PrNiC2 (Amm2) was studied in PBEsol+DMFT, where its maximum long-time d-shell magnetic moment in the paramagnetic phase equals 0.029 Bohr magnetons, its max. d-shell μ_inst equals 1.064 Bohr magnetons and its m*/m_band equals 1.066.
InCoSi (P2₁/m, no. 11) was studied in DFT-r2SCAN, where its enthalpy of formation equals -0.13 eV per atom.
delafossite InAgO₂ (R3̄m, no. 166) (+2% uniaxial strain along [11-20], other dimensions held) was studied in DFT-PBEsol (remark: without LO-TO splitting), where its highest Γ-point phonon frequency equals 588 1/cm. In experiments on unstrained InAgO2 (3-layer polytype, R-3m), the highest zone-centre phonon is 614 cm⁻¹ (powder, Raman).
GaRuY (P6̄2m, no. 189) (on the lattice of ScRuGa) was studied in HISS, where its theoretical band-gap energy equals 0.00 eV.